InMoO4F (space group C2/m), +3% uniaxial strain along [001], other dimensions held
functional: HSE06+BSE
remark: doubtful: the k-points may have missed a band edge, or a crossing of bands
binding energy of the lowest Q = 0 exciton: 2.229 eV

B2O6PbSn (space group R-3)
functional: HSE06+BSE
binding energy of the lowest Q = 0 exciton: 0.647 eV
lowest bright exciton energy: 4.829 eV
refractive index at λ = 589 nm from the Bethe–Salpeter equation: 2.076

Mg3ZnSi2O8 (space group Cm), +3% uniaxial strain along [001], other dimensions held
functional: HSE06+BSE
binding energy of the lowest Q = 0 exciton: 0.642 eV
refractive index at λ = 589 nm from the Bethe–Salpeter equation: 1.862

CsAgHfF6 (space group P312), +2.25% shear strain between [1-100] and [11-20]
functional: HSE06+BSE
binding energy of the lowest Q = 0 exciton: 3.218 eV

wolframite-type MgWO4 (space group P2/c), -2% biaxial strain in the (001) plane
functional: HSE06+BSE
binding energy of the lowest Q = 0 exciton: 1.124 eV
lowest bright exciton energy: 4.148 eV
refractive index at λ = 589 nm from the Bethe–Salpeter equation: 2.207
experimental value: unstrained MgWO4 (P2/c): refractive index = 2.167 (at 1064 nm, greatest principal value, prisms)

AlF5Na2 (space group P4/mmm)
functional: HSE06+BSE
binding energy of the lowest Q = 0 exciton: 2.027 eV
lowest bright exciton energy: 6.664 eV
refractive index at λ = 589 nm from the Bethe–Salpeter equation: 1.382

fluorite-type Cl2Sr (space group Fm-3m), -0.8% strain applied along the [110] axis
functional: G0W0+BSE
binding energy of the lowest Q = 0 exciton: 0.762 eV
refractive index at λ = 589 nm from the Bethe–Salpeter equation: 1.776
experimental value: unstrained Cl2Sr (Fm-3m): refractive index = 1.65 (at 589 nm)

SrMg2TeO6 (space group R-3), at 2.5 GPa
functional: G0W0+BSE
binding energy of the lowest Q = 0 exciton: 1.318 eV
lowest bright exciton energy: 6.012 eV
refractive index at λ = 589 nm from the Bethe–Salpeter equation: 1.802

BrI3N4Th4 (space group I4mm)
functional: HSE06+BSE
remark: doubtful
binding energy of the lowest Q = 0 exciton: 0.426 eV
refractive index at λ = 589 nm from the Bethe–Salpeter equation: 2.399

Cl4K2Zn (space group I4/mmm), with the lattice vectors of Rb2ZnCl4
functional: HSE06+BSE
binding energy of the lowest Q = 0 exciton: 0.919 eV
lowest bright exciton energy: 4.048 eV
refractive index at λ = 589 nm from the Bethe–Salpeter equation: 1.827

CsS2Sc (space group P63/mmc)
functional: HSE06+BSE
binding energy of the lowest Q = 0 exciton: 0.580 eV
lowest bright exciton energy: 2.991 eV
refractive index at λ = 589 nm from the Bethe–Salpeter equation: 2.627

rock-salt NaCl (space group Fm-3m)
functional: G0W0+BSE
binding energy of the lowest Q = 0 exciton: 0.851 eV
lowest bright exciton energy: 7.247 eV
refractive index at λ = 589 nm from the Bethe–Salpeter equation: 1.667
experimental value: exciton binding energy = 0.9 eV, refractive index = 1.5442 (at 589 nm, 293 K)

BrCsO4 (space group F-43m)
functional: HSE06+BSE
binding energy of the lowest Q = 0 exciton: 3.678 eV
lowest bright exciton energy: 3.913 eV

Ag3FrS2 (space group P-3m1)
functional: HSE06+BSE
binding energy of the lowest Q = 0 exciton: 0.438 eV
lowest bright exciton energy: 2.805 eV
refractive index at λ = 589 nm from the Bethe–Salpeter equation: 2.508

O2Sr (space group Immm), 7.5 GPa
functional: HSE06+BSE
binding energy of the lowest Q = 0 exciton: 1.872 eV
refractive index at λ = 589 nm from the Bethe–Salpeter equation: 1.808

O2RbSb (space group C2/c)
functional: HSE06+BSE
binding energy of the lowest Q = 0 exciton: 0.768 eV